With PET-OMat-S (machine-learned potential), we obtain for PbSn<sub>3</sub>Au<sub>2</sub> (space group Pn-3m, no. 224) an average volume per atom of 27.0 Å³/atom.
Calculations on Tl<sub>3</sub>ZnAsSe<sub>4</sub> (space group P1, no. 1) with CHGNet 0.3.0 (machine-learned potential) (remark: doubtful: it relaxed to a cell whose proportions differ from the given one's by over 8%) yield an average volume per atom of 30.0 Å³/atom.
With r²SCAN, we obtain for CsCl-type scandium arsenide an average volume per atom of 19.4 Å³/atom. Experimentally, ScAs (Fm-3m) has a volume of 20.39 Å³/atom (diffraction).
With BEEF-vdW, we obtain for Sc<sub>8</sub>C<sub>2</sub>N<sub>2</sub>Se<sub>3</sub>S (space group C2/m, no. 12) an average volume per atom of 15.8 Å³/atom.
Calculations on SnAl2GeP4 (space group Amm2) (Amm2 order with 100% unlike pairs) with PET-MAD-S 1.6 (machine-learned potential) yield an average volume per atom of 21.4 Å³/atom.
With PET-OMat-S (machine-learned potential), we obtain for Ni<sub>5</sub>PtFe<sub>4</sub>Mn<sub>2</sub> (space group Pmm2, no. 25) an average volume per atom of 11.6 Å³/atom.
With PET-OMat-S (machine-learned potential), we obtain for NpGe<sub>3</sub> (space group P4/mmm, no. 123) an average volume per atom of 18.7 Å³/atom.
Calculations on AlAuZnTe<sub>4</sub> (space group I-4, no. 82) with PET-OMAD-S (machine-learned potential) yield an average volume per atom of 28.6 Å³/atom.
Calculations on Ga<sub>2</sub>Rh<sub>4</sub>CrMg (space group P4/mmm, no. 123) with r2SCAN+rVV10 yield an average volume per atom of 13.6 Å³/atom.
With rMS-RPBEl, we obtain for Hf<sub>4</sub>C<sub>3</sub>S (space group Cmmm, no. 65) an average volume per atom of 13.6 Å³/atom.
With LDA, we obtain for ScSiTe3 (space group P-31m) an average volume per atom of 28.5 Å³/atom.
Calculations on ZnCd<sub>2</sub>Mg<sub>2</sub>Se<sub>5</sub> (space group Imm2, no. 44) with PET-OMat-S (machine-learned potential) yield an average volume per atom of 27.4 Å³/atom.
With EAM (force field), we obtain for Pt<sub>2</sub>Pd<sub>3</sub>Fe<sub>3</sub> (space group Pmmm, no. 47) an average volume per atom of 13.4 Å³/atom.
With HISS, we obtain for TiZrSi (space group P4/nmm, no. 129) an average volume per atom of 17.7 Å³/atom.
With r²SCAN, we obtain for TaTi<sub>3</sub>C<sub>3</sub> (space group Cmcm, no. 63) (+1.6% (010) biaxial strain) an average volume per atom of 11.9 Å³/atom.
Calculations on InScS<sub>2</sub> (space group R3m, no. 160) (external pressure of 2 GPa) with r²SCAN yield an average volume per atom of 21.9 Å³/atom.
With HSE06, we obtain for Sn<sub>3</sub>Mg (space group Pm-3m, no. 221) an average volume per atom of 25.4 Å³/atom.
Calculations on Bi<sub>3</sub>PtNi (space group P2<sub>1</sub>/m, no. 11) (external pressure of 2 GPa) with PET-OMAD-S (machine-learned potential) yield an average volume per atom of 22.3 Å³/atom.
With PBEsol, we obtain for In2Al2P3Sb (space group R3m) an average volume per atom of 24.8 Å³/atom.
With r²SCAN, we obtain for Pt<sub>6</sub>TiY (space group P4/mmm, no. 123) an average volume per atom of 16.1 Å³/atom.
With CHGNet 0.3.0 (machine-learned potential), we obtain for manganese selenate (space group Cmcm, no. 63) an average volume per atom of 13.9 Å³/atom. Experimentally, MnSeO4 (Pnma) has a volume of 13.39 Å³/atom (diffraction).
Calculations on A15 OsCr<sub>3</sub> with r²SCAN yield an average volume per atom of 12.2 Å³/atom. Measurements on OsCr3 (Pm-3n) find a volume of 12.85 Å³/atom (diffraction).
Calculations on Sr6Ca6SnSi5 (space group P-6) with r²SCAN yield an average volume per atom of 31.2 Å³/atom.
Calculations on Al<sub>5</sub>Mo (space group P6<sub>3</sub>22, no. 182) with r²SCAN yield an average volume per atom of 15.1 Å³/atom. As measured, it has a volume of 15.43 Å³/atom (diffraction).
Calculations on NbSbTe (space group P4/nmm, no. 129) with LDA yield an average volume per atom of 22.5 Å³/atom.
With MACE-MPA-0 (machine-learned potential), we obtain for Al<sub>2</sub>ScCNO (space group R-3m, no. 166) an average volume per atom of 11.3 Å³/atom.
Calculations on Hg<sub>6</sub>Pb<sub>2</sub>Se<sub>4</sub>Te<sub>3</sub>S (space group Fmm2, no. 42) with r²SCAN yield an average volume per atom of 33.7 Å³/atom.
With OFR2, we obtain for Pt7Pb (space group Fm-3m) an average volume per atom of 16.0 Å³/atom.
With PBEsol, we obtain for Ga<sub>3</sub>CoTi<sub>4</sub> (space group Pmm2, no. 25) an average volume per atom of 15.0 Å³/atom.
Calculations on CaPAsO6 (space group P312) with revTPSS yield an average volume per atom of 11.0 Å³/atom.
With HSE06, we obtain for NiCo<sub>10</sub>Fe (space group Pmm2, no. 25) (external pressure of 20 GPa) an average volume per atom of 10.4 Å³/atom.
With PET-MAD-S 1.6 (machine-learned potential), we obtain for Ta2NbTe4 (space group Pm) an average volume per atom of 26.1 Å³/atom.